Simulation summary

[DFT (PBEsol)] HfMn2Ni9 (space group P4/mmm): mean density of states in a window of roughly ±0.4 eV centred on EF = 0.952 states/eV per atom, electron spin polarization in an energy window around EF = 16.34 %, Voigt–Reuss–Hill shear modulus = 97.42 GPa, polycrystalline Young's modulus (Hill) = 251.4 GPa, elastic tensor component C11 = 285.8 GPa, elastic tensor component C12 = 150.1 GPa
[SevenNet-0 (machine-learned potential)] rhombohedral Mn3Fe2Co2 (space group R3m, rhombohedral): Voigt–Reuss–Hill shear modulus = 86.94 GPa, polycrystalline Young's modulus (Hill) = 235.2 GPa, elastic tensor component C11 = 416.7 GPa, elastic tensor component C12 = 175.7 GPa, elastic tensor component C13 = 183.2 GPa, elastic tensor component C33 = 483.3 GPa
[DFT-LDA] L10 FePt (space group P4/mmm): net magnetization = 1.5 Bohr magnetons per atom; vs lab value: net moment = 1.7 μB/atom
[hybrid DFT (HSE06)] rhombohedral NaScO2 (space group R-3m, rhombohedral), on the lattice of NaYbO2: calculated minimum direct band gap = 5.782 eV, hole effective mass mh* harmonically averaged over directions = 2.112 mₑ
[DFT (r2SCAN)] hexagonal CaAu5 (space group P6/mmm, hexagonal): average volume per atom = 21 Å3/atom
[DFT (PBEsol)] rhombohedral Sc2Pd4ZnIn (space group R-3m, rhombohedral), +1.5% biaxial strain in the (11-20) plane: mean density of states in a window of roughly ±0.2 eV centred on EF = 0.545 states/eV per atom, ΔE vs. the undeformed cell = 4.378 meV/atom, average in-plane stress (tensile positive) = 2.822 GPa
[DFT (r2SCAN)] orthorhombic Ni5Si3 (space group Cmmm, orthorhombic): density ρ = 7.345 g/cm3, mean nearest-neighbour distance = 2.344 Å, cell parameter a = 6.333 Å, lattice parameter b = 7.341 Å, unit cell dimension c = 3.673 Å, average Ni-site bond length (first coordination sphere) = 2.497 Å
[DFT (PBEsol)] tetragonal Ga2Se2Te (space group I4_1md, tetragonal): average electron effective mass = 0.35 mₑ
[DFT (PBEsol)] Al3B2As4Sb (space group Cm): average volume per atom = 20 Å3/atom
[TASK] filled β-cristobalite-type CsTaN2 (space group Fd-3m) (remark: doubtful): hole effective mass mh* harmonically averaged over directions = 0.547 mₑ
[hybrid DFT (HSE06)] Ag2CdZn3Ga2S8 (space group P1), at 8 GPa: calculated minimum direct band gap = 3.017 eV
[hybrid DFT (HSE06)] trigonal CaMn2Sb2 (space group P-3m1, trigonal), on the lattice of CaMn2Bi2: calculated E_gap = 0.0 eV
[DFT-LDA] delta-titanium hydride (space group Fm-3m, cubic), +2% uniaxial strain along [110]: average volume per atom = 7 Å3/atom; vs lab value: unstrained TiH2 (Fm-3m): volume = 7.42 Å³/atom (diffraction)
[sX-LDA] rhombohedral GeTiSe3 (space group R-3, rhombohedral), at 4.5 GPa (remark: doubtful: a missing or small moment may come from starting with too little spin, or none): maximum local spin moment = 0.002 Bohr magnetons
[PET-OMAD-S (machine-learned potential)] trigonal SrNa2S2 (space group P-3m1, trigonal) (remark: without LO-TO splitting): top zone-centre optical mode = 229 1/cm
[DFT (PBEsol)] Cs3Rb3Bi2 (space group P3m1): average volume per atom = 53 Å3/atom